Formula; Symmetry; Case; Method; Remark; Ionization potential [eV]; experimental value
InTe; I4/mcm, #140; (1 0 1) facet, film 10.8 angstroms in thickness; HSE06; -; 4.3; -
SnSe; P2_1/m, #11; free-standing 2D crystal, 1L; r2SCAN; doubtful: the cells may differ in a second way, such as a distortion that only some of them made, so their differences needn't come from the stated change; 4.4; SnSe (orthorhombic (GeS-type, Pnma)): ionisation energy 4.92 eV ((100) face, XPS secondary cut-off)
Ba2SrSb2; P-3m1; (11-20) surface, 8.6 Å film; HSE06; -; 3.3; -
aragonite CaCO3; Pnma, #62; (0 0 1) facet, film 11.9 angstroms in thickness; r2SCAN; -; 5.3; -
ordered Sn0.75Ge0.25SSe; -; neutral Se vacancy (site 1 of 4) in a sheet, simulation box of 36 atoms; vdW-DF-C09; -; 5.8; -
orthorhombic FeLuO3; Pnma, #62; (0 0 1) facet, film 10.1 angstroms in thickness; r2SCAN; -; 4.4; -
Li6S2Se; I4/mmm; (101) surface, 11.9 Å film; LDA; -; 5.2; -
ordered GaAs0.8Sb0.2; I-4, #82; (1 0 0) facet, film 9.1 angstroms in thickness; HSE06; -; 4.9; -
ZnTl2F4; I4/mmm, #139; (1 0 0) facet, film 8.2 angstroms in thickness; LDA; -; 6.5; -
ordered PtS0.5Se1.5; -; free-standing 2D crystal; HISS; doubtful; 6.7; -
IrPbNaH6; F-43m, #216; (1 1 0) facet, film 7.8 angstroms in thickness; optB88-vdW; -; 4.9; -
CeS2; P4/nmm, #129; (1 0 0) facet, film 8.0 angstroms in thickness; BEEF-vdW; -; 6.7; -
BaSrPtO3; C2/m; (100) surface, 12.9 Å film; AM05; -; 1.6; -
Ga2AlLi3O6; Cm, #8; (0 1 0) facet, film 9.2 angstroms in thickness; r2SCAN+D3(BJ); -; 6.2; -
Zn2MgSrF8; Cmmm, #65; (0 1 0) facet, film 3.5 angstroms in thickness; HSEsol; -; 8.3; -
InSb2Se; P-1, #2; (0 1 0) facet, film 7.0 angstroms in thickness; r2SCAN; -; 4.8; -